Q: What does MACE-MPA-0 (machine-learned potential) give for Zn3SeTe2 (space group P-3m1)?
A: The shear modulus (VRH average) is 24.84 GPa, the E_Hill is 64.73 GPa, the single-crystal elastic constant C11 is 84.88 GPa, the single-crystal elastic constant C12 is 39.50 GPa, the single-crystal elastic constant C13 is 38.07 GPa and the single-crystal elastic constant C33 is 91.46 GPa.

Task: estimate the PBEsol result for Fe2AsBr (space group P-6m2) (at a pressure of 10 GPa).
Answer: lattice parameter a 3.654 Å, unit cell dimension c 4.979 Å, density 7.688 g/cm³, mean nearest-neighbour distance 2.362 Å, shortest bond length from Br to its first coordination sphere 2.506 Å and longest Br–neighbour distance in the first coordination sphere 2.506 Å

Q: What does PBE give for TiCoGe2 (space group Pmn2_1)?
A: The ΔH_f is -0.22 eV atom⁻¹.

Task: estimate the PET-OMat-S (machine-learned potential) result for BaSrZr2O6 (space group P4/mmm).
Answer: mean atomic volume 14.9 Å^3/atom

Task: estimate the PET-OMat-S (machine-learned potential) result for Ni3Sn2Bi2 (space group Cm) (+2% uniaxial strain along [100]).
Answer: mean atomic volume 19.9 Å^3/atom

Task: estimate the PBEsol result for zirconium titanate (ZrTiO4) (space group I-4m2).
Answer: min. optical phonon freq. at Γ (imag. as negative) -141.8 cm-1

Task: estimate the PBE0@PBE result for quartz-type boron orthophosphate (space group P3_121).
Answer: calculated lowest direct band-gap energy E_dir 10.19 eV

Task: estimate the SevenNet-l3i5 (machine-learned potential) result for HfZrGe2O8 (space group I-4m2).
Answer: single-crystal elastic constant C44 79.89 GPa, VRH Poisson's ratio 0.314, polycrystalline longitudinal elastic wave velocity v_l 7.017 km/s, S-wave velocity of the polycrystalline material 3.651 km/s and Debye temperature from elastic constants 531.3 K

Q: What does PBE give for TiMoN2 (space group P-6m2) (ordered, space group P-6m2, 6% unlike pairs)?
A: The mean atomic volume is 10.0 Å^3/atom.

Q: What does PBEsol give for chalcopyrite lithium aluminum ditelluride?
A: The hole effective mass (harmonic mean over directions) is 0.395 m0.

Task: estimate the PBE result for beta-Ga2O3 (space group C2/m) (+2% uniaxial strain along [010]).
Answer: energy difference ΔE with respect to the unstrained lattice 3.075 meV atom⁻¹ and applied uniaxial stress (σ > 0 for tension) 4.614 GPa

Task: estimate the HSE06@PBE result for Ga5AlN6 (space group Cm).
Answer: calculated energy band gap 3.28 eV

Task: estimate the PBEsol result for MnGeS2 (space group Pmmm).
Answer: total magnetic moment per atom 0.00 μB per atom

Q: What does PBE give for ScAlN2 (space group I41/amd)?
A: The ΔH_f is -1.45 eV atom⁻¹.

Q: What does PBE give for strontium hafnium oxide (SrHfO3) (space group Cmcm) ([100] axis strained by +1%, remaining dimensions unchanged)?
A: The energy difference ΔE with respect to the unstrained lattice is 1.109 meV atom⁻¹ and the applied uniaxial stress (σ > 0 for tension) is 2.799 GPa.

Q: What does PET-MAD-S 1.6 (machine-learned potential) give for LaNbSe4 (space group I4_1/a) (biaxially strained by -2% in the (001) plane)?
A: The energy difference ΔE with respect to the unstrained lattice is 5.435 meV atom⁻¹ and the mean biaxial stress (tension positive) is -1.534 GPa.

Task: estimate the PBE+D3(BJ) result for Nb4S6SeTe (space group P3m1) (using the Mo4S6SeTe cell parameters).
Answer: calculated energy band gap 0.00 eV

Q: What does mBJ give for SnGeO4 (space group Pmn2_1) ([100] axis strained by +2%, remaining dimensions unchanged)?
A: The CBM effective mass is 0.25 m0.

Q: What does PET-OMat-S+D3(BJ) (machine-learned potential) give for SrMgSe2 (space group R-3m) (+1.5% biaxial strain in the (0001) plane)?
A: The mean atomic volume is 25.1 Å^3/atom.

Q: What does PBE give for Al3GaN4 (space group Pm) (remark: without LO-TO splitting)?
A: The highest-frequency Γ mode without LO–TO splitting is 716 cm-1.

Q: What does SevenNet-0 (machine-learned potential) give for SnGe2SiO8 (space group Immm)?
A: The shear modulus (VRH average) is 103.3 GPa and the E_Hill is 263.9 GPa.

Q: What does PBEsol give for zinc-blende ZnSe?
A: The mean atomic volume is 22.4 Å^3/atom.
In the lab, it shows a volume of 22.55 Å³/atom (diffraction).

Q: What does LDA give for TiNbGe2Si2 (space group C2)?
A: The calculated energy band gap is 0.00 eV.

Task: estimate the PBEsol result for Hf3SnO8 (space group P-4m2).
Answer: calculated energy band gap 2.61 eV